* Nb2V5MnSiB4 in I4cm, no. 108: DFT (r2SCAN) mean atomic volume 11 A^3/atom
* ordered Rb0.5Li0.5O in C2/m, no. 12: DFT (r2SCAN) E_f -1.4 eV atom⁻¹
* NaScTe2 in R-3m, no. 166: hybrid DFT (HSE06) calculated electronic band gap 1.4 eV [measured: band gap 1.2 eV (powder, optical absorption)]
* CsVF3 in P63/mmc, no. 194: r²SCAN+U mean atomic volume 18 A^3/atom
* Fe2MnAl in Amm2: DFT (r2SCAN) mean atomic volume 13 A^3/atom
* CoB2O4 in C2/c: r²SCAN+U B0 195 GPa
* BiIn3Te6 in P-1, no. 2: DFT (r2SCAN) calculated minimum direct band gap 1.17 eV
* Mn2Co4AlSi in R-3m, no. 166: DFT (r2SCAN) maximum on-site magnetic moment 2.94 μB, magnetisation μ0M 1.18 T, magnitude of the spin polarisation P at the Fermi energy 90 %, energy advantage of parallel spin alignment over the best alternative arrangement 36 meV per magnetic atom
* AlRhZrO5 in Pc: DFT (r2SCAN) mean atomic volume 10 A^3/atom
* BiFeSiO5 in Cc, no. 9: r²SCANh mean atomic volume 12 A^3/atom
* Na2Ba5Sr10Si32 in P1, no. 1: hybrid DFT (HSE06) calculated electronic band gap 1.2 eV
* Ti9Mo3Al4 in Pm-3m, no. 221: DFT (r2SCAN) E_f -0.3 eV atom⁻¹
* MnAlO2(BO3) in Cmc21, no. 36: r²SCAN+U D_calc 3.96 g/cm3, energy above the convex hull of competing phases 105 meV atom⁻¹
* CaMgGe2 in P21/c: DFT (r2SCAN) D_calc 3.92 g/cm3, energy above the convex hull of competing phases 143 meV atom⁻¹, atomisation energy per atom 3.28 eV atom⁻¹, density of states at the Fermi level 0.03 per eV per atom
* Cs2CoFe2O6 in Cm, no. 8: hybrid DFT (HSE06) calculated electronic band gap 2.8 eV
* Y2Ge2VN5 in P-421m, no. 113, spin-paired calculation: DFT (r2SCAN) E_f -0.9 eV atom⁻¹